compound, space group, case, functional, remark, result, measured
rhombohedral ordered CdS0.25Se0.5Te0.25, "R3m, No. 160", "(10-10) biaxial strain, ε = -2%", DFT-PBEsol, -, lowest optical phonon at the zone centre (negative if imaginary) 21.07 cm⁻¹, -
triclinic CdPb3Ga4O10, "P1, No. 1", -, DFT-r2SCAN, -, lowest optical phonon at the zone centre (negative if imaginary) 38.89 cm⁻¹; mean electronic relative permittivity 4.484; long-wavelength refractive index (mean over directions) 2.118, -
1T-TaSe2, -, -0.8% uniaxial deformation along [11-20], rev-vdW-DF2, -, lowest optical phonon at the zone centre (negative if imaginary) 150.0 cm⁻¹, -
orthorhombic BeZnS2, "Pmc2_1, No. 26", -, PBEsol+U, -, lowest optical phonon at the zone centre (negative if imaginary) 77.67 cm⁻¹, -
hexagonal HfNiP, "P-6m2, No. 187", "(0001) biaxial strain, ε = +2.4%", DFT-PBEsol, -, lowest optical phonon at the zone centre (negative if imaginary) 132.1 cm⁻¹, -
orthorhombic ordered Cd0.75Hg0.25Te, "Pmm2, No. 25", -, DFT-r2SCAN, -, lowest optical phonon at the zone centre (negative if imaginary) 22.52 cm⁻¹, -
MgYScHfO6, R3, "-3.6% biaxial strain in the (0001) plane, other dimensions held", DFT-r2SCAN, -, lowest optical phonon at the zone centre (negative if imaginary) 157.5 cm⁻¹; mean electronic relative permittivity 4.015; long-wavelength refractive index (mean over directions) 2.004; birefringence (extraordinary less ordinary index) -0.027, -
trigonal CaTlO6Br, "P312, No. 149", -, DFT-r2SCAN, -, lowest optical phonon at the zone centre (negative if imaginary) 18.45 cm⁻¹; mean electronic relative permittivity 4.010; long-wavelength refractive index (mean over directions) 2.002, -
LaAlTa2O8, Imm2, -, DFT-HSE06, -, lowest optical phonon at the zone centre (negative if imaginary) 40.94 cm⁻¹, -
trigonal NbTi3Sb2P2, "P3m1, No. 156", +1.5% uniaxial deformation along [0001], PET-OMat-S (machine-learned potential), -, lowest optical phonon at the zone centre (negative if imaginary) 90.75 cm⁻¹, -
monoclinic Au2HgSiS2Se2, "C2, No. 5", -, DFT-PBEsol, -, lowest optical phonon at the zone centre (negative if imaginary) 34.35 cm⁻¹; mean electronic relative permittivity 9.975; long-wavelength refractive index (mean over directions) 3.158, -
trigonal SrPbCu2O2Se2, "P3m1, No. 156", in the SrPbCu2O2S2 lattice, r2SCAN+rVV10, -, lowest optical phonon at the zone centre (negative if imaginary) 39.71 cm⁻¹, -
monoclinic PbTi4O9, "C2, No. 5", in the PbGe4O9 lattice, DFT-HSE06, -, lowest optical phonon at the zone centre (negative if imaginary) 23.60 cm⁻¹, -
tetragonal Cd4SbAsBr2, "I-4, No. 82", in the Cd4SbAsI2 lattice, DFT-PBEsol, -, lowest optical phonon at the zone centre (negative if imaginary) 11.38 cm⁻¹, -
tetragonal AgCuMgSnTe4, "I-4, No. 82", +2% uniaxial deformation along [001], MACE-MPA-0 (machine-learned potential), -, lowest optical phonon at the zone centre (negative if imaginary) 38.91 cm⁻¹, -
Mg2LaZn4, I4/mmm, -, PET-OMAD-S (machine-learned potential), -, lowest optical phonon at the zone centre (negative if imaginary) 29.00 cm⁻¹, -
CsCa2TaO5, Immm, -, DFT-PBEsol, -, lowest optical phonon at the zone centre (negative if imaginary) 84.90 cm⁻¹; mean electronic relative permittivity 4.279; long-wavelength refractive index (mean over directions) 2.068, -
triclinic SeTe2, "P1, No. 1", -, rVV10, -, lowest optical phonon at the zone centre (negative if imaginary) 46.29 cm⁻¹, -
NaZn2AlS4, I-42m, -, vdW-DF3-opt2, -, lowest optical phonon at the zone centre (negative if imaginary) 82.85 cm⁻¹, -
CdSiP2, I-42d, at 0.5 GPa, DFT-PBEsol, -, lowest optical phonon at the zone centre (negative if imaginary) 62.69 cm⁻¹; mean lattice thermal conductivity at 300 K 11.93 W/(m K); lattice thermal conductivity across the c axis at 300 K 12.36 W/(m K); lattice thermal conductivity along the c axis at 300 K 11.08 W/(m K); mean lattice thermal conductivity at 300 K with a single isotope of each element 12.29 W/(m K), "CdSiP2 (I-42d) at ambient pressure: thermal conductivity 13.6 W/(m K) (295 K); CdSiP2 (chalcopyrite, I-42d) at ambient pressure: thermal conductivity 13.6 W/(m K) (single crystal)"
monoclinic SrBiBS4, "C2/m, No. 12", -, MACE-MPA-0 (machine-learned potential), -, lowest optical phonon at the zone centre (negative if imaginary) 25.51 cm⁻¹, -
orthorhombic CaGa2Se2Te2, "Cccm, No. 66", -, DFT-PBEsol, -, lowest optical phonon at the zone centre (negative if imaginary) 36.79 cm⁻¹, -
tetragonal BaAu2GaGe, "I-4m2, No. 119", -, rev-vdW-DF2, -, lowest optical phonon at the zone centre (negative if imaginary) 58.31 cm⁻¹, -
α-V2O5, -, -, DFT-HSE06, doubtful: it relaxed to a cell whose proportions differ from the given one's by over 8%, lowest optical phonon at the zone centre (negative if imaginary) 55.17 cm⁻¹, -
MgHfPd, P4/nmm, -, SevenNet-l3i5 (machine-learned potential), -, lowest optical phonon at the zone centre (negative if imaginary) 65.08 cm⁻¹, -
RbAuC2, P4/mmm, -3% uniaxial strain along [001], DFT-r2SCAN, -, lowest optical phonon at the zone centre (negative if imaginary) 32.30 cm⁻¹; mean electronic relative permittivity 4.095; long-wavelength refractive index (mean over directions) 2.024; birefringence (extraordinary less ordinary index) 1.004, -
Nb2IrPt5, I4/mmm, -2% uniaxial strain along [100], DFT-r2SCAN, -, lowest optical phonon at the zone centre (negative if imaginary) 60.77 cm⁻¹, -
Rb2HgBr3Cl, Cm, on the lattice of K2HgBr3Cl, DFT-r2SCAN, -, lowest optical phonon at the zone centre (negative if imaginary) 27.96 cm⁻¹; mean electronic relative permittivity 3.262; long-wavelength refractive index (mean over directions) 1.806, -
W2V3, Fmmm, -, DFT-PBEsol, -, lowest optical phonon at the zone centre (negative if imaginary) 87.37 cm⁻¹, -
YAlF6, Fm-3m, -, DFT-r2SCAN, -, lowest optical phonon at the zone centre (negative if imaginary) -25.44 cm⁻¹; mean electronic relative permittivity 1.887; long-wavelength refractive index (mean over directions) 1.374; birefringence (extraordinary less ordinary index) 0.000, -
monoclinic Na2LuScSeS3, "Pm, No. 6", -, DFT-PBEsol, -, lowest optical phonon at the zone centre (negative if imaginary) 81.67 cm⁻¹; mean electronic relative permittivity 6.162; long-wavelength refractive index (mean over directions) 2.482, -
SrS, P63/mmc, -, DFT-r2SCAN, -, lowest optical phonon at the zone centre (negative if imaginary) 79.56 cm⁻¹; mean lattice thermal conductivity at 300 K 7.579 W/(m K); lattice thermal conductivity across the c axis at 300 K 7.560 W/(m K); lattice thermal conductivity along the c axis at 300 K 7.618 W/(m K); mean lattice thermal conductivity at 300 K with a single isotope of each element 7.623 W/(m K), -